Computed values

crystal	space group	functional	shear modulus [GPa]	Young's modulus [GPa]	lab value
orthorhombic BaGeSi	Pmn21, #31	DFT-r2SCAN	20	50	-
rock-salt gallium arsenide	-	DFT-r2SCAN	29	79	GaAs (F-43m): shear modulus = 46.6 GPa, Young's modulus = 119 GPa (single crystal)
monoclinic SrCa3Al2Ge2O12	Pm, #6	r2SCAN+rVV10	103	261	-
kesterite Cu2ZnGeS4	I-4	DFT-r2SCAN	38	98	-
orthorhombic Mn2PdO6	Pbcn, #60	r2SCAN+U	127	320	-
monoclinic Sr2EuMgSi2O8	P21/c, #14	DFT-r2SCAN	63	159	-
trigonal NaAg3Ti2Se6	P31m, #157	r2SCAN+rVV10	14	40	-
Pb3HgTi4O12	I4mm	DFT-r2SCAN	45	113	-
orthorhombic K2CdSn	Cmcm, #63	DFT-r2SCAN	9	23	-
tetragonal Li2SrPbV2O8	P-4, #81	DFT-r2SCAN	15	41	-
γ-selenium dioxide	-	r2SCAN+rVV10	17	44	-
Si3Te2O12	R-3	DFT-r2SCAN	54	130	-
cubic MgNi3O4	Pm-3m, #221	r2SCAN+U	116	292	-
rhombohedral MgPdF6	R-3, #148	DFT-r2SCAN	33	77	-
trigonal Ge3Te2Se	P3m1, #156	r2SCAN+rVV10	28	67	-
trigonal Mg3AsP	P3m1, #156	r2SCAN+rVV10	28	74	-